Computed values

| crystal | symmetry | system | functional | remark | computed energy band gap [eV] | expt. |
|---|---|---|---|---|---|---|
| Mn | Pm3̄n | - | r²SCAN | - | 0.00 | Mn (P4132): band gap = 0 eV (a metal, no gap) |
| lithium scandium iodide (LiScI₄) | P2/m | - | LDA | - | 1.26 | - |
| CSe₂V₂ | R3̄m | - | HSE12s | - | 0.00 | - |
| lithium yttrium lutetium fluoride (LiYLuF₇) | Amm2 | - | HSE06 | - | 8.17 | - |
| MoSe₃Te₃Zr₂ | Cm | - | HSE06 | not the ground state | 0.00 | - |
| Au₅AgAl intermetallic | P4/mmm | - | r²SCAN | - | 0.00 | - |
| rhombohedral LaAlO3 | R-3c | - | LDA | - | 3.90 | band gap = 5.6 eV (perovskite) |
| barium gallium aluminum selenide (BaGaAlSe₄) | P4/nbm | -0.75% biaxial strain in the (001) plane | PBEsol | - | 1.72 | - |
| calcium yttrium silver telluride (CaYAgTe₃) | Cmcm | - | LDA | - | 0.68 | - |
| Au₃Pd intermetallic | Fmmm | - | LDA | - | 0.00 | - |
| Nb8Ag | I4/mmm | -1% biaxial strain in the (001) plane | HSE06 | - | 0.00 | - |
| Bi₂Ge₂STe₄ | R3m | - | rVV10 | - | 0.50 | - |
| CuInS₄Si | I4̄ | +0.5% biaxial strain in the (001) plane | vdW-DF-cx | - | 1.65 | - |
| calcium copper carbide (CaCu₂C₂) | Fddd | on the lattice of CaRu2C2 | LDA | - | 0.00 | - |
| barium silver phosphide (BaAgP) | P6̄m2 | - | HSE06 | - | 0.71 | - |
| SrAgGa | Imm2 | - | HSE06 | - | 0.00 | - |